DFT results

compound & symmetry & case & functional & remark & result & observed \\
\hline
PdInSn & P63mc & - & PET-OMat-S (machine-learned potential) & without LO-TO splitting & ω_max(Γ) 151 1/cm & - \\
magnesium zinc oxide Mg4Zn3O7 & I4/mmm, No. 139 & -4.5% biaxial strain parallel to (001) & r2SCAN & - & strain along the (001) plane normal 4.618 % & - \\
CdN6 & C2 & - & DD-r2SCANH & - & calculated band-gap energy 4.82 eV & - \\
titanium tungsten ruthenium carbide TiWRuC & P-6m2, No. 187 & - & r2SCAN & - & formation energy per atom -0.40 eV atom⁻¹ & - \\
Al4N3P & P-43m, No. 215 & - & PET-OMAD-S (machine-learned potential) & - & empirical Vickers hardness estimate 10.94 GPa; longitudinal wave speed cL in a polycrystal 9.254 km/s; S-wave velocity of the polycrystalline material 4.941 km/s; Debye temperature from elastic wave velocities 705.2 K & - \\
GaAl4P5 & I-4 & - & HSE06 & - & calculated band-gap energy 2.28 eV & - \\
Pd-Ni compound PdNi5 & P-6m2, No. 187 & - & r2SCAN & doubtful: the result may have an error that comes from the set-up or the analysis; without LO-TO splitting & ω_max(Γ) 268 1/cm & - \\
Cd3ZnSTe3 & R3m & -1.5% biaxial strain in the (11-20) plane & Stillinger-Weber (force field) & - & strain-induced change in total energy 3.821 meV per atom; mean in-plane normal stress in the tension-positive convention -1.385 GPa & - \\
cubic double perovskite WZnBa2O6 & - & - & PBEsol & without LO-TO splitting & ω_max(Γ) 810 1/cm & highest zone-centre phonon 822 cm⁻¹ (powder, Raman) \\
Zr-Ag-Ga compound ZrAgGa2 & P4/mmm, No. 123 & - & MS2 & - & N(E) within ~0.2 eV of EF 0.351 states/eV per atom; ⟨vF⟩ 6.451 10⁵ m/s & - \\
Cs3At2IBr3Cl3 & Cm, No. 8 & - & r2SCAN+D3(BJ)-ATM & - & mean electronic dielectric constant ε∞ 3.376; n_avg (long-wavelength limit, mean over directions) 1.837 & - \\
barium strontium zirconium oxide BaSrZr2O6 & R3, No. 146 & - & rigid-ion Morse (force field) & - & bulk modulus K 108 GPa & - \\
Ni10SiGe & P-1 & - & PBEsol & - & net magnetic moment μ 0.08 μ_B/atom & - \\
silver aluminum sulfide AgAlS2 & R-3m, No. 166 & +1% biaxial strain parallel to (0001) & mTASK & - & calculated band-gap energy 3.29 eV & unstrained AgAlS2 (I-42d): band gap 3.13 eV (single crystal, room-temperature gap) \\
Os-In compound OsIn3 & P42/mnm, No. 136 & - & PBEsol & - & calculated direct band gap 0.666 eV & - \\
Al3InP3Sb & P3m1, No. 156 & - & HSE06 & - & calculated direct band gap 1.049 eV; orientationally averaged effective hole mass (harmonic average) 0.280 m₀; Hill-averaged shear modulus GH 39.93 GPa; Hill-averaged Young's modulus 101.5 GPa; C11 130.5 GPa; C12 48.63 GPa & - \\
OsSi4P4 & P1, No. 1 & ε_[010] = -3%, uniaxial & PBEsol & - & volume 16.4 Å³ per atom & - \\
strontium calcium oxide SrCaO2 & P4/mmm, No. 123 & - & r2SCAN-L & - & volume 15.6 Å³ per atom & - \\
barium calcium sulfide Ba3CaS4 & Cmmm, No. 65 & - & PBEsol & - & calculated direct band gap 1.965 eV & - \\
La4P3Sb & Cmmm, No. 65 & - & HSE06 & - & formation energy per atom -1.69 eV atom⁻¹ & - \\
TaSe2H & R3m & - & LDA & - & calculated band-gap energy 1.49 eV & - \\
barium radium lead fluoride BaRaPb2F8 & P4/mmm, No. 123 & - & r2SCAN & - & CBM effective mass 0.52 m₀ & - \\
BaHOI & P63mc, No. 186 & 1.5 GPa & evGW0@PBEsol & - & calculated direct band gap 6.194 eV & - \\
Zr3S3Se2Te & Cm, No. 8 & +0.75% biaxial strain parallel to (001) & r2SCAN+D3(BJ)-ATM & - & strain-induced change in total energy 1.147 meV per atom; mean in-plane normal stress in the tension-positive convention 0.993 GPa & - \\